formula	space group	system	functional	result	measured
MAX-phase V2GaC	-	-	DFT-r2SCAN	density 6.471 g/cm³; mean nearest-neighbor separation 2.180 Å; lattice parameter along the a axis 2.917 Å; unit cell dimension c 12.79 Å; shortest Ga–X distance (X any atom) 2.692 Å	density = 6.39 g/cm³ (theoretical density from lattice parameters), a = 2.937, c = 12.875 Å (295 K, powder XRD)
orthorhombic LaNi4Zn	Cmmm	-	DFT-r2SCAN	density 8.390 g/cm³; mean nearest-neighbor separation 2.513 Å; lattice parameter along the a axis 5.021 Å; b-axis length 8.622 Å; unit cell dimension c 4.015 Å; first-shell ⟨d⟩ at the Ni site 2.599 Å	-
tetragonal HfAlS	P4/nmm	-	DFT-r2SCAN	density 7.373 g/cm³; mean nearest-neighbor separation 2.616 Å; lattice parameter along the a axis 3.580 Å; unit cell dimension c 8.347 Å; average distance from the Al site to its 4 nearest neighbors 2.532 Å	-
orthorhombic PtAg2Cu	Cmmm	-	DFT-r2SCAN	density 12.79 g/cm³; mean nearest-neighbor separation 2.737 Å; lattice parameter along the a axis 5.474 Å; b-axis length 7.952 Å; unit cell dimension c 2.829 Å; average distance from the Ag site to its 12 nearest neighbors 2.793 Å	-
orthorhombic Ru2NiAl3	Cmmm	-	DFT-r2SCAN	density 7.399 g/cm³; mean nearest-neighbor separation 2.523 Å; lattice parameter along the a axis 4.106 Å; b-axis length 12.36 Å; unit cell dimension c 3.023 Å; average distance from the Ni site to its 14 nearest neighbors 2.711 Å	-
tetragonal Y3Lu3Ru4In2	I4/mmm	-	DFT-r2SCAN	density 9.314 g/cm³; mean nearest-neighbor separation 2.944 Å; lattice parameter along the a axis 4.835 Å; unit cell dimension c 21.74 Å; average nearest-neighbor distance around Y (CN = 13) 3.161 Å; average nearest-neighbor distance around Lu (CN = 13) 3.163 Å	-
trigonal TiSb2O6F2	P-3	-	HSE06+D3	density 4.066 g/cm³; mean nearest-neighbor separation 1.866 Å; lattice parameter along the a axis 5.377 Å; unit cell dimension c 6.938 Å; average distance from the Sb site to its 4 nearest neighbors 1.859 Å	-
triclinic ordered GaI0.5Cl0.5Br2	P1	-	r2SCAN+D3(BJ)	density 4.479 g/cm³; mean nearest-neighbor separation 2.508 Å; lattice parameter along the a axis 6.354 Å; b-axis length 6.468 Å; unit cell dimension c 6.720 Å; average distance from the Ga site to its 6 nearest neighbors 2.552 Å	-
tetragonal NbRuNiAl	P4mm	-	DFT-r2SCAN	density 8.342 g/cm³; mean nearest-neighbor separation 2.574 Å; lattice parameter along the a axis 2.985 Å; unit cell dimension c 6.247 Å; average distance from the Nb site to its 14 nearest neighbors 2.840 Å	-
AgIn2Ga3S4Se4	P2	-	DFT-HSE06	density 4.640 g/cm³; mean nearest-neighbor separation 2.412 Å; lattice parameter along the a axis 5.459 Å; b-axis length 11.82 Å; unit cell dimension c 5.497 Å; lattice parameter β (conventional cell) 90.26 °	-
cubic RbLiSeO4	F-43m	-	DFT-HSE06	density 2.952 g/cm³; mean nearest-neighbor separation 1.915 Å; lattice parameter along the a axis 8.091 Å; average distance from the Rb site to its 16 nearest neighbors 3.409 Å	-
tetragonal Ti2CoAl3	P4/mmm	-	DFT-r2SCAN	density 4.520 g/cm³; mean nearest-neighbor separation 2.627 Å; lattice parameter along the a axis 2.811 Å; unit cell dimension c 10.96 Å; average distance from the Ti site to its 12 nearest neighbors 2.830 Å	-
antiperovskite Mg3NSb	-	+0.8% biaxial strain in the (001) plane	DFT-r2SCAN	density 4.194 g/cm³; mean nearest-neighbor separation 2.353 Å; shortest Sb–neighbor distance in the first coordination shell 3.073 Å; largest Sb–ligand distance in the first coordination shell 3.093 Å; out-of-plane strain normal to (001) -0.491 %	-
rhombohedral KLiTlSb	R3m	-	DFT-r2SCAN	density 4.764 g/cm³; mean nearest-neighbor separation 3.084 Å; lattice parameter along the a axis 4.736 Å; unit cell dimension c 20.03 Å; average distance from the K site to its 11 nearest neighbors 3.786 Å	-
Ga5AsSb4	Cm	-	DFT-r2SCAN	density 5.490 g/cm³; mean nearest-neighbor separation 2.578 Å; lattice parameter along the a axis 14.16 Å; b-axis length 4.279 Å; unit cell dimension c 10.46 Å; lattice parameter β (conventional cell) 119.6 °	-
cubic PdCu4As	F-43m	-	DFT-r2SCAN	density 9.149 g/cm³; mean nearest-neighbor separation 2.544 Å; lattice parameter along the a axis 6.813 Å; average distance from the As site to its 16 nearest neighbors 2.856 Å	-
tetragonal YAlOSe2	P4/nmm	-	DFT-HSE06	density 5.041 g/cm³; mean nearest-neighbor separation 2.308 Å; lattice parameter along the a axis 3.852 Å; unit cell dimension c 12.87 Å; average distance from the Al site to its 6 nearest neighbors 2.623 Å	-
TiAuGa	F-43m	-	DFT-r2SCAN	density 9.432 g/cm³; mean nearest-neighbor separation 2.620 Å; lattice parameter along the a axis 6.051 Å; average distance from the Ti site to its 4 nearest neighbors 2.620 Å	-
cubic Ti3Mo5	Im-3m	-	DFT-r2SCAN	density 8.297 g/cm³; mean nearest-neighbor separation 2.726 Å; lattice parameter along the a axis 6.295 Å; average distance from the Ti site to its 8 nearest neighbors 2.726 Å	-
tetragonal Sr2SbH	P4/nmm	-	DFT-PBEsol	density 4.730 g/cm³; mean nearest-neighbor separation 2.666 Å; lattice parameter along the a axis 4.805 Å; unit cell dimension c 9.063 Å; first-shell ⟨d⟩ at the Sr site 2.507 Å	-
In2GeI4	C2/m	-	DFT-PBEsol	density 5.407 g/cm³; mean nearest-neighbor separation 3.053 Å; lattice parameter along the a axis 14.26 Å; b-axis length 4.400 Å; unit cell dimension c 9.548 Å; lattice parameter β (conventional cell) 123.8 °	-
monoclinic Y4GeO8	C2/m	-	DFT-r2SCAN	density 5.075 g/cm³; mean nearest-neighbor separation 2.063 Å; lattice parameter along the a axis 13.67 Å; b-axis length 3.376 Å; unit cell dimension c 9.900 Å; lattice parameter β (conventional cell) 127.2 °	Y4GeO8 (phase not stated): density = 5.1 g/cm³
monoclinic CoSi	C2/m	-	DFT-r2SCAN	density 6.833 g/cm³; mean nearest-neighbor separation 2.305 Å; lattice parameter along the a axis 8.134 Å; b-axis length 2.758 Å; unit cell dimension c 3.890 Å; lattice parameter β (conventional cell) 104.3 °	CoSi (P213): density = 6.57 g/cm³
tetragonal Fr2AsIBr4	I4mm	-	DFT-r2SCAN	density 4.580 g/cm³; mean nearest-neighbor separation 2.956 Å; lattice parameter along the a axis 8.334 Å; unit cell dimension c 10.10 Å; average distance from the As site to its 5 nearest neighbors 2.656 Å	-